First-principles data

| Compound | Space group | Case | experiment | Theory | Remark | Cell volume per atom [Å3/atom] |
|---|---|---|---|---|---|---|
| orthorhombic CS₂ | Cmce, no. 64 | external pressure of 4 GPa | - | HSE06+D3 | - | 20 |
| rhombohedral NiTiO₃ | R32, no. 155 | - | NiTiO3 (R-3): volume = 10.08 Å³/atom (diffraction) | DFT (r2SCAN) | not the ground state | 10 |
| orthorhombic CaLu₃Se₄ | Cmmm, no. 65 | - | - | SevenNet-0 (machine-learned potential) | - | 23 |
| tetragonal PbAg₂S₂ | I4₁/amd, no. 141 | - | - | DFT-PBEsol | - | 23 |
| tetragonal AgAlS₂ | P4̄m2, no. 115 | - | AgAlS2 (P3m1): volume = 18.14 Å³/atom (diffraction) | PET-OMat-S (machine-learned potential) | - | 22 |
| MnHg3Se4 | P-43m | spins alternating (110) planes | - | DFT-PBEsol | - | 28 |
| Al3Mo2Cu | P4/mmm | -1% biaxial strain in the (001) plane | - | DFT-PBEsol | - | 14 |
| monoclinic Sr₂Ti₃O₈ | C2/m, no. 12 | - | - | MACE-MPA-0 (machine-learned potential) | - | 14 |
| rhombohedral TiGaCl₆ | R3̄, no. 148 | - | - | DFT-PBEsol | - | 22 |
| tetragonal USb₂ | P4/nmm, no. 129 | - | volume = 26.59 Å³/atom (diffraction) | hybrid DFT (HSE06) | not the ground state | 28 |
| ZrNi3Ge2Si2 | Pm | - | - | DFT-PBEsol | - | 14 |
| Au5Zn4Ge | P4/mmm | - | - | PET-OMat-S (machine-learned potential) | doubtful: it relaxed to a cell whose proportions differ from the given one's by over 8% | 17 |
| YFeGe2 | Cmcm | - | - | hybrid DFT (HSE06) | - | 18 |
| trigonal Y₃PSb₂ | P3̄m1, no. 164 | (0001)-plane biaxial strain: +1.5% | - | DFT-PBEsol | - | 27 |
| HgZn3Se4 | I-42m | - | - | PET-MAD-S 1.6 (machine-learned potential) | - | 24 |
| rhombohedral In₇NP₃As₃ | R3m, no. 160 | - | - | GFN1-xTB (tight binding) | - | 26 |